We ran MACE-MPA-0 (machine-learned potential) on RbKS5 (space group No. 8) (at 3 GPa) and found that its volume is 26.8 Å³/atom.
When LaYMn2Ru2P4 (space group No. 21) is calculated with MACE-MPA-0 (machine-learned potential), the volume is 15.7 Å³/atom.
When molybdenum diphosphide (space group No. 187) is calculated with HSE12s, the volume is 15.9 Å³/atom.
We ran DFT (r2SCAN) on Ca3MgO (space group Pm-3m) and found that its volume is 24.4 Å³/atom.
When Mo3Zn (space group No. 223) is calculated with DFT (LDA), the volume is 14.4 Å³/atom.
When Sr2PtCo3 (space group R-3m) is calculated with DFT (PBEsol), the volume is 17.2 Å³/atom.
We ran DFT (PBEsol) on Hf3NbC4 (space group No. 123) and found that its volume is 11.9 Å³/atom.
When Ba4SnGe3O12 (space group No. 1) is calculated with DFT (r2SCAN), the volume is 17.4 Å³/atom.
When PdPtSi (space group F-43m) is calculated with PET-OMAD-S (machine-learned potential), the volume is 15.1 Å³/atom.
We ran hybrid DFT (HSE06) on Sc2GaN3 (space group No. 47) and found that its volume is 10.7 Å³/atom.
When Ge2AsP (space group No. 109) is calculated with hybrid DFT (HSE06), the volume is 18.9 Å³/atom.
When Ba4Si2SeS7 (space group No. 1) is calculated with PET-OMat-S (machine-learned potential), the volume is 28.6 Å³/atom.
When MgCd3O4 (space group No. 139) is calculated with DFT (PBEsol), the volume is 12.3 Å³/atom.
We ran r2SCAN+SOC on ScLu3Zr2 (space group No. 189) and found that its volume is 26.0 Å³/atom.
We ran r2SCAN+D3(BJ) on ZrTiSb2O (space group C2/m) and found that its volume is 21.2 Å³/atom.
When silver lanthanum molybdate (space group No. 82) (+1.5% biaxial strain in the (001) plane) is calculated with r2SCAN+rVV10, the volume is 13.9 Å³/atom.
We ran DFT (r2SCAN) on NiPd2In3 (space group No. 164) and found that its volume is 16.7 Å³/atom.
We ran DFT (r2SCAN) on Hg3ZnTe4 (space group No. 6) and found that its volume is 33.7 Å³/atom.
When NiSi2 (space group Fm-3m) is calculated with DFT (r2SCAN), the volume is 13.0 Å³/atom. Experimentally, it has a volume of 13.17 Å³/atom (diffraction).
We ran optB86b-vdW on BaSrTe2 (space group No. 166) (+3% uniaxial strain along [11-20]) and found that its volume is 40.1 Å³/atom.
We ran DFT (r2SCAN) on CaIn2P2 (space group No. 166) and found that its volume is 24.9 Å³/atom. In experiments on CaIn2P2 (P63/mmc), the volume is 24.39 Å³/atom (90 K, diffraction).
We ran PET-OMat-S (machine-learned potential) on wurtzite indium antimonide (space group No. 186) and found that its volume is 36.5 Å³/atom. Measurements on InSb (F-43m) find a volume of 33.85 Å³/atom (diffraction).
We ran MACE-MPA-0 (machine-learned potential) on LiNbO3-type MgTiO3 (space group R3c) (+1% biaxial strain in the (10-10) plane) and found that its volume is 10.7 Å³/atom. In experiments on unstrained MgTiO3 (R-3), the volume is 10.25 Å³/atom (diffraction).
When In5Al2P4As3 (space group No. 160) (+2.4% biaxial strain in the (0001) plane) is calculated with DFT (PBEsol), the volume is 25.9 Å³/atom.
When MgGa2SnO6 (space group No. 164) is calculated with r2SCAN+D3(BJ), the volume is 11.5 Å³/atom.
When Hg2Cd3S4Se (space group No. 160) (+2% biaxial strain in the (0001) plane) is calculated with DFT (LDA), the volume is 25.7 Å³/atom.
We ran DFT (PBEsol) on CaAu4ZnIn (space group No. 119) and found that its volume is 19.0 Å³/atom.
We ran hybrid DFT (HSE06) on zinc tin antimonide (space group No. 122) (+1.5% biaxial strain in the (110) plane) and found that its volume is 32.4 Å³/atom.
When Ir2RhAl3 (space group No. 65) (-2% biaxial strain in the (001) plane) is calculated with SCAN+rVV10, the volume is 12.7 Å³/atom.
We ran MACE-MPA-0 (machine-learned potential) on Li2Nb2Se3S (space group No. 156) and found that its volume is 17.8 Å³/atom.
When In3AlN4 (space group No. 160) is calculated with PET-OMAD-S (machine-learned potential), the volume is 14.2 Å³/atom.
When Cd2Zn2SeTe3 (space group No. 25) is calculated with DFT (r2SCAN), the volume is 30.2 Å³/atom.